orthorhombic Cr2ZrGeSe6 [#43] by r²SCAN => shear modulus 33 GPa, Young's modulus 81 GPa
NdMn2Ge2 [I4/mmm] by r²SCAN => shear modulus 56 GPa, Young's modulus 137 GPa
Cd5TeSe4 [Imm2] by r2SCAN+rVV10 => shear modulus 14 GPa, Young's modulus 39 GPa
hexagonal CaMn3Si2 [#191] by r²SCAN => shear modulus 65 GPa, Young's modulus 154 GPa
cubic Ni3Pd4Ga [#229] by PBEsol => shear modulus 40 GPa, Young's modulus 112 GPa
hexagonal Y5Pb3 [#193] by r2SCAN+rVV10 => shear modulus 45.7 GPa, Young's modulus 111 GPa
rock-salt SnTe [Fm-3m] by r2SCAN+rVV10 => shear modulus 32 GPa, Young's modulus 78 GPa [experiment: shear modulus = 20.8 GPa (isotropic average of measured elastic constants), Young's modulus = 51.2 GPa (ultrasonic pulse echo)]
NiZnAs [F-43m] by r2SCAN+rVV10 => shear modulus 30.2 GPa, Young's modulus 83.6 GPa
CrRu2 [Cmcm] by r²SCAN => shear modulus 130 GPa, Young's modulus 331 GPa
triclinic MnRu3Si4 [#1] by r²SCAN => shear modulus 109 GPa, Young's modulus 278 GPa
hexagonal Li2CrNbO4 [#194] by r²SCAN => shear modulus 99 GPa, Young's modulus 245 GPa
tetragonal Ti4MnGa3 [#123] by r²SCAN => shear modulus 49 GPa, Young's modulus 127 GPa